Within r²SCAN with the gap of G0W0@r²SCAN, with independent particles, Mg5Ag2Sb4 (space group I-4) (gap: G0W0, wavelength: 365, period: 100, width: 30, height: 150) is found to have a film refractive index at 365 nm of 4.42 and an extinction coefficient k of the film at 365 nm of 1.92.

Within DFT (r2SCAN), gallium(II) sulfide (GaS) (space group R3m) is found to have a volume of 22.6 A^3/atom. In the lab, GaS (P63/mmc) shows a volume of 21.57 Å³/atom (diffraction).